compound	symmetry	system	experiment	functional	volume [Å3/atom]
monoclinic C4H4O2	P21, monoclinic	at 1 GPa	C4H4O2 (P21) at ambient pressure: volume = 10.77 Å³/atom (262 K, diffraction)	rVV10	9.2
Rb3ClBr2	P-3m1	-	-	SCAN+rVV10	38.3
K2BaPb2Te4	C2/m	-	-	PET-OMat-S (machine-learned potential)	41.6
NbMoSeTe3	P-6m2	-1.5% uniaxial strain along [1-100]	-	BEEF-vdW	26.1
Ca2HfS2Se2	I4/mmm	-	-	GGA-PBEsol	24.8
cubic MoTiBa2O6	Fm-3m, cubic	-	-	MACE-MPA-0 (machine-learned potential)	13.7
trigonal ordered SnReSe2.5Te1.5	P3m1, trigonal	-	-	rev-vdW-DF2	25.1
N-niobium pentoxide	-	-1% biaxial strain in the (001) plane	unstrained Nb2O5 (C2/c): volume = 11.91 Å³/atom (diffraction)	HISS	13.6
tetragonal CuBaAs	I41md, tetragonal	-	-	r²SCAN	24.9
orthorhombic Pt3CoFe2	Cmmm, orthorhombic	at 20 GPa	-	GGA-PBEsol	12.4
trigonal Sn2FeBa3O9	P-3m1, trigonal	at 5 GPa	-	r²SCAN	13.1
rhombohedral ordered Mg0.5Cd0.5S0.5Se0.5	R3m, rhombohedral	-1.5% uniaxial strain along [0001]	-	HSE	25.7
hexagonal Cu2Nb	P6/mmm, hexagonal	-	-	MACE-MPA-0 (machine-learned potential)	14.0
orthorhombic tin telluride	Pnma, orthorhombic	-0.5% uniaxial strain along [010]	unstrained SnTe (Fm-3m): volume = 31.55 Å³/atom (diffraction)	r2SCAN+rVV10	32.4
Co3SiGe2	P-3m1	-	-	PET-OMat-S (machine-learned potential)	12.0
C8H6S2	P21/c	-1.5% uniaxial strain along [001]	unstrained C8H6S2 (P21/c): volume = 11.85 Å³/atom (173 K, diffraction)	r2SCAN+D3(BJ)	11.4
trigonal ordered Zn0.5Hg0.5S	P3m1, trigonal	at 2 GPa	-	LDA	21.0
triclinic C12H4N2Se2	P-1, triclinic	-	-	rVV10	12.7
rhombohedral ZnKN3O6	R3, rhombohedral	-	-	GGA-PBEsol	12.1
rhombohedral GaTa2C	R-3m, rhombohedral	-	-	r²SCAN	14.4
cubic Bi4Cu3Mg3	P-43m, cubic	-	-	GGA-PBEsol	26.1
Ru2BC	P-6m2	-	-	GGA-PBEsol	9.8
tetragonal PdCo2Fe	P4/mmm, tetragonal	-	-	MACE-MPA-0 (machine-learned potential)	12.5
monoclinic Ni2PtRh2Fe3	Cm, monoclinic	-	-	GGA-PBEsol	12.3
orthorhombic Ti7Cu4Co	Cmm2, orthorhombic	-	-	MACE-MPA-0 (machine-learned potential)	15.1
trigonal ordered ZrS0.5Se1.25Te0.25	P3m1, trigonal	-0.75% biaxial strain in the (0001) plane	-	r2SCAN+D3(BJ)	25.1
BC8 silicon	-	+3% uniaxial strain along [110]	unstrained Si (Ia-3): volume = 18.26 Å³/atom (diffraction)	GFN1-xTB (tight binding)	20.5
monoclinic Al2Ga2NP3	Cm, monoclinic	+1% biaxial strain in the (100) plane	-	PET-OMat-S (machine-learned potential)	18.2
cubic RbTl2AsF6	Fm-3m, cubic	-	-	GGA-PBEsol	19.8
Ti3In	P4/mmm	-	-	HSE	18.0
K2TcFCl5	I4mm	-	-	SevenNet-0 (machine-learned potential)	26.7
layered perovskite strontium pyroniobate	Cmc21, orthorhombic	-1% uniaxial strain along [100]	unstrained Sr2Nb2O7 (Cmc21): volume = 13.58 Å³/atom (diffraction)	GGA-PBEsol	13.7